First-principles data

| Formula | Space group | System | Method | Remark | Result | observed |
|---|---|---|---|---|---|---|
| Ni-Cu-Sn compound Ni3Cu3Sn2 | No. 6 | - | MACE-MPA-0 (machine-learned potential) | - | polycrystalline shear modulus in the Voigt-Reuss-Hill approximation 48.19 GPa; Hill-averaged Young's modulus 129.2 GPa | - |
| NaNO2 | Imm2 | - | GGA-PBEsol | - | calculated minimum direct energy gap 2.578 eV | optical gap = 3.14 eV (single crystal, 298 K, approximate, optical absorption edge) |
| rock-salt SnSe | Fm-3m | - | GGA-PBEsol | - | unit-cell edge length a 5.942 angstrom; crystal density 6.259 g cm⁻³; average nearest-neighbor distance 2.971 angstrom | a = 6.02 Å (halite, 298 K); SnSe (orthorhombic distorted rock salt, Pnma): density = 6.18 g/cm³ (300 K) |
| Mn-Al compound Mn3Al | No. 225 | - | LDA | not the ground state; doubtful | volume per atom 10.6 Å³/atom | - |
| CPbSnV | No. 156 | - | GGA-PBE | - | density of states N(E) averaged over approximately E_F ± 0.2 eV 0.811 states/eV per atom; Fermi-surface average of v_F 2.512 10⁵ m/s; degree of spin polarisation around E_F 41.86 %; maximum spin magnetic moment on a single atom 1.472 μB | - |
| iron cobalt manganese boride (Fe2CoMnB4) | No. 6 | - | GGA-PBEsol | - | density of states N(E) averaged over approximately E_F ± 0.2 eV 0.577 states/eV per atom; degree of spin polarisation around E_F -63.60 %; maximum spin magnetic moment on a single atom 1.638 μB | - |
| BaGe2O6Pb | No. 123 | - | r²SCAN+rVV10 | - | E_f -1.98 eV per atom | - |
| SnGeO4 | Cmmm | +2.25% shear strain between [100] and [001] | rigid-ion Morse (force field) | - | strain-induced change in total energy 3.566 meV atom⁻¹; stress in shear 4.775 GPa | - |
| CdGa2S4 | Fd-3m | -2.4% uniaxial strain along [001] | GGA-PBEsol | - | volume per atom 19.9 Å³/atom | unstrained CdGa2S4 (I-4): volume = 22.37 Å³/atom (diffraction) |
| titanium niobium nitride (TiNb5N6) | No. 187 | - | vdW-DF2 | - | density of states N(E) averaged over approximately E_F ± 0.4 eV 0.319 states/eV per atom | - |
| zirconium oxysulfide (ZrOS) | No. 115 | - | GGA-PBE | doubtful: it relaxed to a cell whose proportions differ from the given one's by over 8% | directionally averaged hole effective mass (harmonic mean) 0.927 m_e | - |
| strontium niobium oxide (SrNbO3) | No. 127 | +1.6% uniaxial deformation along [001] | LDA | - | unit-cell edge length a 5.575 angstrom; lattice constant c 4.075 angstrom; crystal density 5.993 g cm⁻³; average nearest-neighbor distance 2.130 angstrom; min. Nb–1NN distance 1.997 angstrom; first-shell Nb bond distance (max.) 2.037 angstrom | - |
| GeNiSi | No. 216 | at the lattice parameters of PtNiSi | GGA-PBE | - | magnetic moment per atom 0.00 μB/atom | - |
| TaWTe4 | - | sheet | r²SCAN | doubtful: it includes the strain energy of another functional's geometry | E_f -0.22 eV per atom | - |
| NbWReS6 | - | sheet, +0.5% uniaxial strain in its plane, at right angles to a shortest lattice vector | GGA-PBE | - | IP 5.73 eV | - |
| tantalum tungsten nitride (Ta2W3N5) | No. 8 | +1.5% (010) biaxial strain | r²SCAN | - | volume per atom 10.7 Å³/atom | - |
| MoS2Se2W | No. 156 | - | vdW-DF-cx | doubtful: it includes the strain energy of another functional's geometry | E_f -0.83 eV per atom | - |
| V-Ir-Sn compound VIrSn | No. 14 | - | GGA-PBE | - | maximum spin magnetic moment on a single atom 1.600 μB | - |
| ordered NiGe0.125Si0.875 | No. 8 | -1.5% (001) biaxial strain | GGA-PBEsol | - | density of states N(E) averaged over approximately E_F ± 0.4 eV 0.271 states/eV per atom; strain-induced change in total energy 5.179 meV atom⁻¹; mean in-plane stress (negative in compression) -4.622 GPa | - |
| lutetium indium gallium oxide (Lu2InGaO6) | No. 187 | - | MACE-MPA-0 (machine-learned potential) | - | volume per atom 13.1 Å³/atom | - |
| niobium tungsten molybdenum germanide (NbWMo2Ge8) | No. 47 | - | MS2 | doubtful: it includes the strain energy of another functional's geometry | E_f -0.26 eV per atom | - |
| titanium dioxide-II | No. 60 | - | GLLB-SC | - | directionally averaged hole effective mass (harmonic mean) 1.690 m_e | TiO2 (anatase, I41/amd): hole mass = 0.8 m_e (298 K) |
| Al5As5InP | No. 8 | - | MACE-MPA-0 (machine-learned potential) | - | θ_D^el 341.5 K | - |
| ordered Mg0.4Zn0.6O | No. 160 | P = 6 GPa | rigid-ion Morse (force field) | - | volume per atom 11.4 Å³/atom | - |
| potassium silver vanadium sulfide (K2AgVS4) | No. 70 | - | r²SCAN+rVV10 | - | conduction-band effective mass 4.64 m_e | - |
| rutile vanadium dioxide | No. 136 | - | HSEsol | - | calculated band gap 0.00 eV | VO2 (phase not stated): band gap = 0.6 eV (approximate value) |
| iron gallium antimonide (Fe6GaSb) | No. 187 | ferromagnetic (0001) planes stacked antiferromagnetically | LDA | - | density of states N(E) averaged over approximately E_F ± 0.2 eV 1.317 states/eV per atom; degree of spin polarisation around E_F 6.96 %; maximum spin magnetic moment on a single atom 1.875 μB | - |
| Ti-Nb-Co compound TiNbCo4 | No. 51 | +1.6% (010) biaxial strain | GGA-PBE | - | magnetic moment per atom 0.22 μB/atom | - |
| AlBiC2Ti4 | No. 187 | - | r²SCAN | - | density of states N(E) averaged over approximately E_F ± 0.2 eV 0.413 states/eV per atom | - |
| tin platinum sulfide (SnPtS4) | No. 12 | +3% (001) biaxial strain, out-of-plane dimension fixed | GLLB-SC | - | conduction-band effective mass 0.47 m_e | - |
| AsPRu | No. 31 | -2.25% uniaxial deformation along [001] | GGA-PBEsol | - | strain-induced change in total energy 10.55 meV atom⁻¹; σ (uniaxial, tension positive) -9.732 GPa | - |
| ordered WS0.25Se1.75 | No. 8 | +1.5% uniaxial deformation along [100] | r²SCAN+rVV10 | - | strain-induced change in total energy 0.490 meV atom⁻¹; σ (uniaxial, tension positive) 0.580 GPa | - |